Calculated properties

formula; space group; case; theory; remark; volume [Å³/atom]; experiment
Ba2In7Sn; P-4m2; at 1 GPa; GGA-PBEsol; -; 28.8; -
Nb2La2SiO9; C2/m, #12; -; GGA-PBEsol; -; 12.8; -
TiO2; P6_3/mmc, #194; -; HSE; -; 24.0; TiO2 (P42/mnm): volume 10.38 Å³/atom (diffraction)
Ga4P3Bi; I-42m, #121; -; SOGGA11; -; 22.7; -
Ir4La2GeSi3; P-4m2, #115; -3.6% biaxial strain in the (001) plane; r²SCAN; -; 17.3; -
Al3GaSbAs3; P3m1, #156; +2.4% biaxial strain in the (0001) plane; MACE-MPA-0 (machine-learned potential); -; 25.8; -
W2PbSnZn2O12; P-3, #147; -; GGA-PBEsol; -; 11.6; -
monoclinic Cu2GeS3; -; -; SevenNet-0 (machine-learned potential); -; 18.8; -
TaRbCl6; R-3m, #166; -; r²SCAN; doubtful: two programs disagree under PBEsol; 29.1; -
FePd7; Fm-3m; +2.25% biaxial strain in the (110) plane; SevenNet-0 (machine-learned potential); -; 15.5; -
Al5Pt2Ir3; P4/mmm, #123; -1% biaxial strain in the (001) plane; OFR2; -; 13.7; -
PbNiHf; Pnma, #62; -; r²SCAN; -; 18.8; -